When triclinic ReTe2 (space group No. 2) is calculated with r2SCAN+rVV10, the density is 9.47 g/cm³ and the cohesive energy is 4.44 eV/atom. Experimentally, ReTe2 (orthorhombic, Pbca) has a density of 9.712 g/cm³ (X-ray density).
We ran DFT (LDA) on monoclinic Mn2OF2 (space group No. 9) and found that its reflectance at 58.4 nm by TDDFT is 5.1 %, its reflectance at 30.4 nm by TDDFT is 0.75 %, its depth of absorption at 58.4 nm by TDDFT is 10.1 nm and its depth of absorption at 30.4 nm by TDDFT is 17.4 nm.
When SrSmAlO4 (space group I4mm) is calculated with DFT (r2SCAN), the density is 6.44 g/cm³ and the energy above competing phases is -16 meV/atom.
When perite (PbBiO2Cl) is calculated with hybrid DFT (HSE06), the volume is 19.9 Å³/atom. In the lab, it shows a volume of 19.49 Å³/atom (diffraction).
We ran DFT (r2SCAN) on monoclinic NiCoO4 (space group No. 10) and found that its formation energy is -0.95 eV/atom.
When orthorhombic LaAl (space group No. 63) is calculated with DFT-PBE, the net magnetic moment is 0.00 μB/atom.
When LiCo(SO4)2 (space group C2/m) is calculated with r2SCAN+U, the computed band gap is 0.84 eV.
We ran r2SCAN+rVV10 on monoclinic K2PbCl6 (space group No. 14) and found that its formation energy is -1.60 eV/atom.
We ran DFT (r2SCAN) on hexagonal Ca2Ir3Al (space group No. 194) and found that its density is 10.68 g/cm³, its energy above competing phases is -4 meV/atom and its states at Fermi level is 0.53 per eV per atom.
When monoclinic PbBiO2F (space group No. 8) is calculated with DFT (r2SCAN), the net magnetic moment is 0.00 μB/atom.
We ran r2SCAN+rVV10 on orthorhombic ZnSiAsP (space group No. 24) and found that its formation energy is -0.32 eV/atom.
When cubic Ca7Ge (space group No. 225) is calculated with DFT (r2SCAN), the net magnetic moment is 0.00 μB/atom.
We ran DFT (r2SCAN) on orthorhombic CsPaF6 (space group No. 67) and found that its volume is 19.8 Å³/atom.
We ran r2SCAN+rVV10 on hexagonal Rb2NaTlTe4 (space group No. 187) and found that its net magnetic moment is 0.00 μB/atom.
When ReAlSi (space group Fdd2) is calculated with DFT (r2SCAN), the volume is 13.4 Å³/atom.
When rhombohedral PtTh2Cl2 (space group No. 166) is calculated with r2SCAN+rVV10, the density is 8.85 g/cm³, the energy above competing phases is 77 meV/atom, the cohesive energy is 6.02 eV/atom and the states at Fermi level is 0.37 per eV per atom.
We ran DFT (r2SCAN) on BeSi2P2 (space group I41/amd) and found that its shear modulus is 72.1 GPa and its Young's modulus is 174 GPa.
We ran DFT-PBE on tetragonal LaRhIn5 (space group No. 123) and found that its volume is 24.8 Å³/atom.
When monoclinic BaSi2S5 (space group No. 5) is calculated with r2SCAN+rVV10, the density is 3.11 g/cm³, the energy above competing phases is 22 meV/atom and the cohesive energy is 4.67 eV/atom.
We ran r2SCAN+rVV10 on monoclinic RuIrF8 (space group No. 5) and found that its largest atomic moment is 1.07 μB, its magnetisation is 0.28 T and its lead of parallel spins over the best other order is 0.6 meV per magnetic atom.
We ran r2SCAN+rVV10 on Mg3W2Cl12 (space group P-31m) and found that its formation energy is -1.61 eV/atom.
We ran DFT (r2SCAN) on monoclinic NaInS2 (space group No. 3) and found that its volume is 20.9 Å³/atom. Measurements on NaInS2 (R-3m) find a volume of 20.76 Å³/atom (diffraction).
We ran DFT (r2SCAN) on tetragonal RbMn2N2 (space group No. 139) and found that its density is 4.64 g/cm³, its energy above competing phases is 31 meV/atom, its cohesive energy is 3.80 eV/atom and its states at Fermi level is 0.88 per eV per atom.
When monoclinic Mn2GeO6 (space group No. 14) is calculated with DFT (r2SCAN), the formation energy is -1.94 eV/atom.